ZnSe was studied in HSE06+D3, where its highest zone-center phonon frequency with LO-TO splitting equals 262 cm-1 and its ν_LO(Γ) equals 262 cm-1. In experiments on it, the zone-centre LO phonon is 250 cm⁻¹ (zincblende). Ag3CuS2 (I41/amd) was studied in OFR2, where its a equals 8.379 Å and its lattice constant c equals 12.080 Å. Experimentally, it has a = 8.671, c = 11.757 Å (diffraction). Within PBE+U, BiMg2VO6 (Pnma, no. 62) is found to have a volume per atom of 13.7 A^3/atom. Within CAM-B3LYP, KCu4AsS4 (P21, no. 4) (with r2SCAN cell and atomic positions) is found to have a calculated band gap E_g of 5.02 eV. Within OFR2, orthorhombic SiSe2 (Ibam, no. 72) is found to have a volume per atom of 28.4 A^3/atom. Experimentally, it has a volume of 28.28 Å³/atom (diffraction). monoclinic KLuW2O8 was studied in PBE+U, where its volume per atom equals 13.4 A^3/atom. In the lab, KLuW2O8 (C2/c) shows a volume of 12.85 Å³/atom (293 K, diffraction). Within HSE, Ba8Sn4S15 (Pca21, no. 29) is found to have a calculated band gap E_g of 2.96 eV. Measurements on it find a band gap of 2.31 eV (orthorhombic). Within r²SCAN+rVV10, YbTe (Fm-3m) is found to have an energy of cohesion of 4.21 eV atom⁻¹. Within HSE06+D3, Ag7AsS6 (P213, no. 198) is found to have a calculated band gap E_g of 1.56 eV. NaBrO3 (P213, no. 198) was studied in vdW-DF3-opt2, where its a equals 6.658 Å. In the lab, it shows a = 6.69 Å (NaClO3 type). GdC2 (I4/mmm) was studied in GGA-PBE, where its a equals 3.735 Å and its lattice constant c equals 6.269 Å. When it is measured, a = 3.718, c = 6.275 Å (α, tetragonal CaC2 type). Co2B (I4/mcm, no. 140) was studied in PBE+D3, where its a equals 4.912 Å and its lattice constant c equals 4.201 Å. Experiment gives Co2B (I4/mcm) a = 5.01, c = 4.21 Å (CuAl2 type (C16)). Within RPBE, LaOBr (P4/nmm, no. 129) (remark: it relaxed far from the starting structure) is found to have an a of 4.122 Å and a lattice constant c of 10.332 Å. In the lab, it shows a = 4.14, c = 7.36 Å (PbFCl type). Within rVV10, YbB6 (Pm-3m, no. 221) is found to have an enthalpy of formation of -0.41 eV atom⁻¹. CaC2-type LuC2 (I4/mmm) was studied in r²SCANh, where its enthalpy of formation equals -0.29 eV atom⁻¹. Experimentally, LuC2 (I4/mmm) has a formation enthalpy of -117 kJ/mol (298 K). NdPt2 (Fd-3m) was studied in AM05, where its a equals 7.681 Å. When it is measured, a = 7.694 Å (C15 Cu2Mg type). Within BEEF-vdW, TiCoSn (F-43m, no. 216) is found to have a volume per atom of 17.8 A^3/atom. In the lab, it shows a volume of 17.97 Å³/atom (diffraction). Within r²SCAN+rVV10, fluorapatite (Ca5(PO4)3F) is found to have an enthalpy of formation of -3.31 eV atom⁻¹. Measurements on it find a formation enthalpy of -13744 kJ/mol for Ca10(PO4)6F2 (apatite, 298.15 K). Within revPBE+D3, cubic Laves phase YbAl2 is found to have a volume per atom of 19.2 A^3/atom. Mn5Si3-type Y5Si3 was studied in rev-vdW-DF2, where its enthalpy of formation equals -0.76 eV atom⁻¹. Within optB88-vdW, NaNO2 (Imm2) is found to have a volume per atom of 13.1 A^3/atom. When NaNO2 (Imm2) is measured, the volume is 13.83 Å³/atom (diffraction). Within r²SCAN+D4, cerussite (PbCO3) (Pnma) is found to have an a of 6.042 Å, a b-axis length of 5.181 Å and a lattice constant c of 8.519 Å. In the lab, PbCO3 (Pnma) shows a = 5.182, b = 8.495, c = 6.144 Å (aragonite type, single crystal, 300 K, Pmcn setting, single-crystal XRD, on the paper's own axes). CsTmCdTe3 (Cmcm, no. 63) (r2SCAN+rVV10 optimized structure) was studied in r²SCAN0 (remark: 4f levels left out), where its calculated minimum direct band gap equals 3.17 eV. Measurements on it find a band gap of 2.01 eV (orthorhombic). KAg2PS4 (I-42m) was studied in r²SCAN, where its a equals 6.628 Å and its lattice constant c equals 8.257 Å. When it is measured, a = 6.647, c = 8.169 Å (diffraction).